| compound | space group | system | theory | result | measured |
|---|---|---|---|---|---|
| Tl4GeS4 | Cc | (10-1)-oriented surface | r2SCAN | specific surface energy 0.12 J/m2 | - |
| SrCa2P2 | P-3m1 | - | r2SCAN+rVV10 | bulk elastic modulus 45 GPa | - |
| orthorhombic CaTiO3 | - | - | r2SCAN | net magnetization 0.00 Bohr magnetons per atom | - |
| double perovskite Sr2NiMoO6 | I4/m | - | the RPA on the spins' coupling (on r2SCAN+U's orbitals) | E_AFM − EFM (RPA) -14 meV per magnetic atom | - |
| L21 Co2FeSi | - | compare: elements | BEEF-vdW | formation energy calculated with the BEEF-vdW functional -0.348 eV atom⁻¹; Bayesian error estimate for the energy of formation (BEEF-vdW) 0.117 eV atom⁻¹ | formation enthalpy -154 kJ/mol (powder, 298 K, high-temperature direct synthesis calorimetry) |
| YMoO3 | Pnma | - | r2SCANh | enthalpy of formation -2.86 eV atom⁻¹ | - |
| LiY2GaO | P4/mmm | (211) surface | r2SCAN | vacuum work function 2.93 eV | - |
| Co3ZnGa2 | P6/mmm | - | r2SCAN | shear modulus G 60 GPa; Young modulus 156 GPa | - |
| rock-salt CaS | Fm-3m | - | r2SCAN | bulk elastic modulus 61 GPa | bulk modulus 56.7 GPa (oldhamite, XRD under pressure) |
| Fe7Si2 | P-3m1 | - | r2SCAN | maximum on-site magnetic moment 2.63 μ_B; net magnetization 1.89 T; unsigned degree of spin polarisation at EF 32 %; energy of the lowest non-ferromagnetic order relative to the ferromagnetic state 61 meV per magnetic atom | - |
| Mn5Co3 | P4/mmm | (103)-oriented surface | r2SCAN | specific surface energy 2.20 J/m2 | - |
| LiPdGa2 | Fm-3m | - | r2SCAN+rVV10 | bulk elastic modulus 106 GPa | - |